{"compound": "Pt3Ga2Al3Si", "space_group": "I-4m2", "method": "r2SCAN", "formation energy [eV/atom]": -0.80}
{"compound": "cubic PtCaH₃", "space_group": "Pm3̄m", "method": "PBE", "formation energy [eV/atom]": -0.54}
{"compound": "LaNi5Sb3", "space_group": "Cmcm", "method": "r2SCAN", "formation energy [eV/atom]": -0.42}
{"compound": "monoclinic B₂O₃", "space_group": "C2", "method": "r²SCAN+rVV10", "formation energy [eV/atom]": -2.55, "measured": "B2O3 (hexagonal, P3121): formation enthalpy = -1272.8 kJ/mol, or -2.6383 eV/atom (298 K)"}
{"compound": "Ca5Au2Cd", "space_group": "I4/mcm", "method": "r²SCAN+rVV10", "formation energy [eV/atom]": -0.57}
{"compound": "cubic EuRbCl₃", "space_group": "Pm3̄m", "method": "r²SCAN+rVV10", "formation energy [eV/atom]": -2.54}
{"compound": "SrNiN", "space_group": "P42/mmc", "method": "r²SCAN+rVV10", "formation energy [eV/atom]": -0.67}
{"compound": "trigonal MgAgTlCl₆", "space_group": "P312", "method": "optB86b-vdW", "formation energy [eV/atom]": -1.19}
{"compound": "orthorhombic CuLi₃S₂", "space_group": "Ibam", "method": "r²SCAN+rVV10", "formation energy [eV/atom]": -1.17}
{"compound": "tetragonal AlCuGe₂As₄", "space_group": "I4̄", "method": "r²SCAN+rVV10", "formation energy [eV/atom]": -0.19}
{"compound": "NaRh2O4H", "space_group": "P-3m1", "method": "r2SCAN", "formation energy [eV/atom]": -1.16}
{"compound": "hexagonal VYGe₃", "space_group": "P6₃/mmc", "method": "PBE", "formation energy [eV/atom]": -0.46}
{"compound": "trigonal SnAlLa", "space_group": "P3m1", "method": "r2SCAN", "formation energy [eV/atom]": -0.69}
{"compound": "stannite Cu2ZnGeS4", "space_group": "I-42m", "method": "HSE06", "formation energy [eV/atom]": -0.58}
{"compound": "tetragonal BiPb₂AuBa", "space_group": "I4mm", "method": "r2SCAN", "formation energy [eV/atom]": -0.45}
{"compound": "cubic RuH₃", "space_group": "Pm3̄m", "method": "r2SCAN", "formation energy [eV/atom]": 0.31}
{"compound": "trigonal In₂Zr₃ScN₂", "space_group": "P3m1", "method": "r2SCAN", "formation energy [eV/atom]": -1.27}
{"compound": "tetragonal Y₂O₂Te", "space_group": "I4/mmm", "method": "r²SCAN+rVV10", "formation energy [eV/atom]": -3.30}
{"compound": "tetragonal AlZn₂Ni₂", "space_group": "I4/mmm", "method": "r2SCAN", "formation energy [eV/atom]": -0.39}
{"compound": "monoclinic AuBrCl₂", "space_group": "C2/m", "method": "rev-vdW-DF2", "formation energy [eV/atom]": -0.30}
{"compound": "cubic Co₃Hf", "space_group": "Pm3̄m", "method": "r2SCAN", "formation energy [eV/atom]": -0.08}
{"compound": "K3Cu3S4", "space_group": "P-6m2", "method": "r2SCAN", "formation energy [eV/atom]": -0.74}
{"compound": "RbBeAs", "space_group": "P63/mmc", "method": "r²SCAN+rVV10", "formation energy [eV/atom]": -0.50}
{"compound": "tetragonal In₂CaTe", "space_group": "I4/mmm", "method": "PBEsol", "formation energy [eV/atom]": -0.58}
{"compound": "orthorhombic ScLaSe₃", "space_group": "Cmcm", "method": "rev-vdW-DF2", "formation energy [eV/atom]": -1.94}
{"compound": "filled skutterudite Pt₄BaGe₁₂", "method": "PBE", "formation energy [eV/atom]": -0.37}
{"compound": "kesterite Cu2ZnSnSe4", "space_group": "I-4", "method": "r2SCAN", "formation energy [eV/atom]": -0.47, "measured": "formation enthalpy = -392 kJ/mol (calorimetry of direct synthesis from the elements)"}
{"compound": "Li3BaZn2", "space_group": "P-3m1", "method": "r2SCAN", "formation energy [eV/atom]": -0.10}
{"compound": "rhombohedral Cu₄CaAs₂", "space_group": "R3̄m", "method": "r2SCAN", "formation energy [eV/atom]": -0.41}
{"compound": "orthorhombic PtGeS", "space_group": "Pmn2₁", "method": "r2SCAN", "formation energy [eV/atom]": -0.65}
{"compound": "trigonal Ir₂ScB₂", "space_group": "P3₁", "method": "r2SCAN", "formation energy [eV/atom]": -0.65}
{"compound": "hexagonal Ta₃Te₄", "space_group": "P6₃/m", "method": "r²SCAN+rVV10", "formation energy [eV/atom]": -0.35}